{"compound": "trigonal intermetallic Sr3Mg2Ag2Bi4", "space_group": "P-3m1", "system": "under biaxial strain of +1.2% in the (0001) plane", "method": "DFT (r2SCAN)", "lattice constant a [Å]": 4.928, "length of lattice vector c [Å]": 16.57, "D_calc [g/cm^3]": 6.495, "⟨d_NN⟩ [Å]": 3.065, "shortest Bi–X distance (X in the first shell) [Å]": 2.846, "maximum distance from Bi to its first-shell neighbors [Å]": 2.994}
{"compound": "VIr", "space_group": "Pm-3m", "measured": "VIr (P4/mmm): volume = 13.79 Å³/atom (diffraction)", "method": "PET-OMat-S (machine-learned potential)", "average volume per atom [A^3/atom]": 14.2}
{"compound": "monoclinic intermetallic MnCoFe2Ni2", "space_group": "P2/m", "system": "at the lattice parameters of MnCoPt2Ni2", "method": "DFT (r2SCAN)", "total magnetic moment per atom [μB per atom]": 2.18}
{"compound": "RbCo3O6", "space_group": "C2/m", "method": "hybrid DFT (HSE06)", "highest spin magnetic moment among all atomic sites [Bohr magnetons]": 1.031}
{"compound": "trigonal SrSbAsO6", "space_group": "P312", "system": "[1-100]–[0001] shear strain: +1.5%", "method": "DD-RSH-CAM", "theoretical lowest direct bandgap [eV]": 6.986, "median optical transition energy [eV]": 13.93}
{"compound": "trigonal cesium lanthanum lead fluoride CsLaPbF6", "space_group": "P3", "system": "P3 ordering, 60% unlike pairs", "method": "HSE06+BSE", "remark": "doubtful", "E_B of the lowest-lying direct exciton [eV]": 1.420, "energy of the first bright exciton [eV]": 5.251, "589 nm refractive index with excitonic contributions included": 1.754}
{"compound": "rhombohedral ruthenium indium fluoride RuInF6", "space_group": "R-3m", "method": "DFT-PBEsol", "remark": "not the ground state", "total magnetic moment per atom [μB per atom]": 0.37}
{"compound": "orthorhombic Zn3SSeTe", "space_group": "Imm2", "system": "uniaxial strain ∥ [010]: -1.5%", "method": "DFT (r2SCAN)", "electron effective mass [mₑ]": 0.14}
{"compound": "Sc2Ni6B", "space_group": "Fm-3m", "system": "+2.4% uniaxial strain along [110]", "method": "DFT (r2SCAN)", "D_calc [g/cm^3]": 7.091, "⟨d_NN⟩ [Å]": 2.109, "shortest Sc–X distance (X in the first shell) [Å]": 2.614, "maximum distance from Sc to its first-shell neighbors [Å]": 2.719, "mean transverse strain ε_trans [%]": -1.110}
{"compound": "monoclinic cobalt platinum germanide CoPt7Ge4", "space_group": "Pm", "system": "under biaxial strain of +3% in the (001) plane", "method": "optPBE-vdW", "mean density of states in a window of roughly ±0.4 eV centred on E_F [states/eV per atom]": 0.410}
{"compound": "tetragonal aluminum bismuth telluride Al3BiTe2", "space_group": "I4/mmm", "method": "LAK", "enthalpy of formation [eV atom⁻¹]": 0.10}
{"compound": "Ba3Sc4O9", "space_group": "R-3", "method": "HLE16", "remark": "doubtful", "harmonic mean of the directional hole effective masses [mₑ]": 1.915}
{"compound": "trigonal TiWSi3C5", "space_group": "P3m1", "method": "GAM", "mean density of states in a window of roughly ±0.2 eV centred on E_F [states/eV per atom]": 0.330}
{"compound": "Hg3Zn2S5", "space_group": "I-4m2", "method": "MS-PBEl", "electron effective mass [mₑ]": 0.07}
{"compound": "Mg4Hg2S5Se", "space_group": "P3m1", "method": "PET-OMat-S (machine-learned potential)", "enthalpy of formation [eV atom⁻¹]": -0.99}
{"compound": "triclinic C7H7ClN2S", "space_group": "P-1", "system": "at 2 gigapascals", "method": "HSE06+D3", "theoretical lowest direct bandgap [eV]": 4.384}
{"compound": "AlSc6InN8", "space_group": "C2/m", "method": "PBE0", "theoretical energy band gap [eV]": 2.37}
{"compound": "Mo3RuIrPt", "space_group": "Amm2", "method": "DFT-PBEsol", "average volume per atom [A^3/atom]": 14.6}
{"compound": "tetragonal intermetallic V5Ru3", "space_group": "P4/mmm", "method": "PET-OMAD-S (machine-learned potential)", "G_Hill [GPa]": 95.40, "aggregate Young's modulus Y (VRH) [GPa]": 252.3, "c11 [GPa]": 361.0, "c12 [GPa]": 172.0, "c13 [GPa]": 178.5, "c33 [GPa]": 351.7}
{"compound": "trigonal ZnCd5SSe5", "space_group": "P3m1", "system": "under biaxial strain of -1% in the (0001) plane", "method": "GW (G0W0@r²SCAN)", "theoretical energy band gap [eV]": 1.56}
{"compound": "tetragonal intermetallic Pt8Sn", "space_group": "I4/mmm", "system": "under biaxial strain of +0.8% in the (110) plane", "method": "DFT (r2SCAN)", "mean density of states in a window of roughly ±0.2 eV centred on E_F [states/eV per atom]": 0.968, "energy difference ΔE with respect to the unstrained lattice [meV atom⁻¹]": 1.296, "⟨σ_∥⟩ (tension positive) [GPa]": 1.587}
{"compound": "orthorhombic hafnium nickel germanide HfNiGe2", "space_group": "Pmn2_1", "system": "under biaxial strain of -1.5% in the (100) plane", "method": "DFT-PBEsol", "mean density of states in a window of roughly ±0.2 eV centred on E_F [states/eV per atom]": 0.377, "energy difference ΔE with respect to the unstrained lattice [meV atom⁻¹]": 4.278, "⟨σ_∥⟩ (tension positive) [GPa]": -2.779}
{"compound": "Ruddlesden–Popper SRO327", "space_group": "I4/mmm", "system": "under biaxial strain of -1.6% in the (001) plane", "method": "DFT-PBEsol", "total magnetic moment per atom [μB per atom]": 0.14}
{"compound": "hexagonal intermetallic ScV2", "space_group": "P6/mmm", "system": "under biaxial strain of +3% in the (0001) plane", "method": "DFT-PBEsol", "average volume per atom [A^3/atom]": 16.5}
{"compound": "orthorhombic magnesium mercury zinc selenide MgHgZnSe3", "space_group": "Imm2", "method": "DD-r²SCANH", "theoretical lowest direct bandgap [eV]": 1.728}
{"compound": "tetragonal strontium titanium lead oxide Sr3TiPbO7", "space_group": "I4mm", "method": "HSEsol", "electron effective mass [mₑ]": 0.47}
{"compound": "monoclinic intermetallic WCo4Rh4", "space_group": "Cm", "system": "under biaxial strain of +2% in the (100) plane, other dimensions fixed", "method": "hybrid DFT (HSE06)", "total magnetic moment per atom [μB per atom]": 1.03}
{"compound": "tetragonal Ba2OTe", "space_group": "P4/nmm", "measured": "volume = 31.49 Å³/atom (200 K, diffraction)", "method": "DFT (r2SCAN)", "average volume per atom [A^3/atom]": 32.3}
{"compound": "tetragonal ordered Pt2Ge0.5Si0.5", "space_group": "P4/mmm", "method": "PET-OMat-S (machine-learned potential)", "average volume per atom [A^3/atom]": 16.4}
{"compound": "tetragonal CoPtGeSi", "space_group": "P4mm", "method": "MACE-MPA-0 (machine-learned potential)", "G_Hill [GPa]": 54.62, "aggregate Young's modulus Y (VRH) [GPa]": 148.3, "c11 [GPa]": 199.0, "c12 [GPa]": 157.6, "c13 [GPa]": 138.2, "c33 [GPa]": 324.9}
{"compound": "rhombohedral lithium calcium silver phosphide Li2CaAg2P2", "space_group": "R-3m", "system": "under biaxial strain of -2.4% in the (10-10) plane, other dimensions fixed", "method": "PET-MAD-S 1.6 (machine-learned potential)", "energy difference ΔE with respect to the unstrained lattice [meV atom⁻¹]": 8.886, "⟨σ_∥⟩ (tension positive) [GPa]": -3.562}
{"compound": "orthorhombic intermetallic Au7Cu", "space_group": "Cmmm", "method": "hybrid DFT (HSE06)", "remark": "doubtful: it relaxed to a cell whose proportions differ from the given one's by over 8%", "average volume per atom [A^3/atom]": 16.9}